First-principles data

C16 NiZr2, +2.25% axial strain in the [110] direction by HSE06 hybrid DFT -> volume 18 Å³/atom [experimental value: unstrained NiZr2 (I4/mcm): volume = 18.47 Å³/atom (diffraction)]
As4HfRh4Ti3 (space group P-43m, no. 215) by r2SCAN+rVV10 -> volume 17 Å³/atom
MgIn2SnAs4 (space group I-42m), at 1 GPa by PBE0+SOC -> volume 28 Å³/atom
ordered Si0.5Ge0.25Sn0.25 (space group Fmm2, no. 42), at 3 GPa by r2SCAN meta-GGA -> volume 24 Å³/atom
As2LaMgNi2 (space group P-3m1, no. 164) by BLYP -> volume 19 Å³/atom
MgZn3O2S2 (space group Pmm2) by HSE06 hybrid DFT -> volume 14 Å³/atom
AlMn2Si (space group P4/mmm, no. 123) by r2SCAN meta-GGA -> volume 12 Å³/atom
Bi4CdMgSn2 (space group I-4, no. 82) by HISS -> volume 37 Å³/atom
MgS2 (space group R-3m, no. 166) by HSE03 -> volume 20 Å³/atom
BClN2Zn2 (space group C2/c, no. 15) by r2SCAN meta-GGA -> volume 14 Å³/atom
CoMnNi10 (space group C2/m, no. 12) by MEAM (force field) -> volume 11 Å³/atom
Ba2CaSe6Ta (space group C2/m, no. 12) by MACE-MPA-0 (machine-learned potential) (remark: doubtful: it relaxed to a cell whose proportions differ from the given one's by over 8%) -> volume 30 Å³/atom
ordered FeSn0.5Si1.5 (space group I4mm, no. 107) by r2SCAN meta-GGA -> volume 14 Å³/atom
CuPtW2 (space group P4/mmm, no. 123) by HSE06 hybrid DFT -> volume 15 Å³/atom
CoCuPd8 (space group Cmmm, no. 65) by SevenNet-0 (machine-learned potential) -> volume 15 Å³/atom
B19 PtV by DFT (PBEsol) -> volume 14 Å³/atom [experimental value: PtV (P4/mmm): volume = 14.08 Å³/atom (diffraction)]